First-principles data

- BaY2ZnO5 (Pnma): r2SCAN0 static dielectric constant κ 17.8; vs observed: static permittivity 15.4 (ceramic, microwave frequency)
- rock-salt samarium monotelluride (#225), explicit 4f valence electrons: PBEsol+U unit cell dimension a 6.508 Å; vs observed: a = 6.595 Å (NaCl type)
- Cr (Im-3m): r2SCAN meta-GGA V/N 13.0 Å³ per atom; vs observed: volume 11.99 Å³/atom (diffraction)
- tetragonal InPS4 (#82): DFT (PBE) theoretical band gap 2.33 eV; vs observed: band gap 3.44 eV
- tetragonal pentamolybdenum trisilicide (#140): BEEF-vdW E_form -0.40 eV/atom; vs observed: formation enthalpy -285 kJ/mol, or -0.369 eV/atom (298 K)
- Cs2ZnGe3Te8 (P212121): BEEF-vdW unit cell dimension a 8.390 Å, b-axis lattice constant 14.112 Å, cell parameter along the c axis 19.325 Å; vs observed: a = 8.134, b = 13.114, c = 18.826 Å (293 K, diffraction, on the paper's own axes)
- cubic C (carbon) (#227): HSEsol (remark: of the electrons alone, at long wavelengths) refractive index (RI) 2.36, birefringence δ 0.000; vs observed: refractive index 2.42 (diamond, average index); C (graphite, P63/mmc): size of the birefringence 0.5 (single crystal)
- layered lithium cobalt oxide (#166): BLYP, Reuss's bound, as under hydrostatic pressure bulk modulus K 133 GPa; vs observed: bulk modulus 149 GPa (powder, high-pressure X-ray diffraction)